First-principles data

DFT-LDA gives a free-standing 2D crystal of orthorhombic GeSe (3 layers) an E_vac − E_CBM of 3.81 eV. In experiments on GeSe (Pnma), the electron affinity is 4.27 eV (ionisation energy less the band gap). PBE+D3(BJ) gives a sheet of ScVAs2Br2 (space group Pm) (2 layers) (remark: doubtful) an E_vac − E_CBM of 4.95 eV. revPBE predicts that a (11-20)-oriented rhombohedral AlGaIn2Sb4 surface (space group #160) (4.6 Å film) has an E_vac − E_CBM of 3.44 eV. DFT (PBEsol) gives a (001)-oriented monoclinic GeO4Si surface (space group #14) (4.7 Å film) an E_vac − E_CBM of 4.00 eV.